YHgNS [R-3m]
functional: PET-OMat-S+D3(BJ) (machine-learned potential)
volume: 19.3 Å³ per atom

K4NiP2S8 [P-1]
functional: BEEF-vdW
volume: 27.8 Å³ per atom

B₅P₃AsSb [R3m, No. 160]
functional: r²SCAN
mean electron mass: 0.32 electron masses

ReMoSSe3 [P3m1]
functional: rVV10
energy of formation: -0.39 eV per atom

Sn₂Ge₂S₂TeSe [Pm, No. 6]
functional: DFT-LDA
remark: doubtful: it includes the strain energy of another functional's geometry
energy of mixing from SnGeSSe and SnGeSTe in the Pmn21 structure: 4.166 meV/atom

SnInSb [P3m1, No. 156], +0.75% uniaxial strain parallel to [0001]
functional: SevenNet-0 (machine-learned potential)
remark: without LO-TO splitting
top optical phonon: 103 cm⁻¹

Sr2YAgSe4 [P2/m], at 4 GPa
functional: DD-PBE0
theoretical band gap: 1.53 eV

ordered Ag₂Te₀.₇₅Se₀.₂₅ [P1, No. 1]
functional: GGA-PBEsol
shear modulus (Hill average): 11.63 GPa
Young's modulus (Hill average): 32.86 GPa
highest zone-centre vibration of the computed cell: 178.3 cm⁻¹
energy of mixing from Ag2Te and Ag2Se in the P212121 structure: 5.873 meV/atom
Poisson's ratio (Hill average): 0.413
longitudinal speed of sound in a polycrystal: 3.029 km/s

Lu₃C [Immm, No. 71], keeping the Y₃C lattice
functional: HSE
density of states within about 0.2 eV of the Fermi level: 0.939 states/eV per atom
mean Fermi velocity: 2.071 10⁵ m/s

ordered Ge₀.₅Si₀.₅O₂ [Cmmm, No. 65], (001)-plane biaxial strain: -1%
functional: MACE-MPA-0+D3(BJ) (machine-learned potential)
energy relative to the unstrained cell: 2.509 meV/atom
mean in-plane stress, positive in tension: -4.712 GPa

Al₄AsSbBi₂ [P2/m, No. 10], under an applied pressure of 2 GPa
functional: HSEsol
volume: 22.1 Å³ per atom

AlCuAgIr [F4̄3m, No. 216], keeping the IrPdCuAl lattice
functional: SOGGA11
density of states within about 0.2 eV of the Fermi level: 0.348 states/eV per atom
mean Fermi velocity: 7.596 10⁵ m/s

TaInSr₂O₆ [Fm3̄m, No. 225], keeping the Sr₂FeTaO₆ lattice
functional: HSE
theoretical band gap: 6.25 eV
experimental value: unstrained TaInSr2O6 (P21/c): band gap = 3.84 eV (powder, diffuse reflectance)

Zr₃Mg [I4/mmm, No. 139], (001)-plane biaxial strain: -0.75%
functional: r²SCAN+D3(BJ)
mean Fermi velocity: 2.591 10⁵ m/s
energy relative to the unstrained cell: 1.275 meV/atom
mean in-plane stress, positive in tension: -1.176 GPa

CuLi₄PBrCl [Imm2, No. 44]
functional: PET-OMat-S (machine-learned potential)
volume: 21.5 Å³ per atom

Al3PAsSb [Cm], +2.25% shear strain between [010] and [001]
functional: PET-OMat-S+D3(BJ) (machine-learned potential)
remark: without LO-TO splitting
top optical phonon: 423 cm⁻¹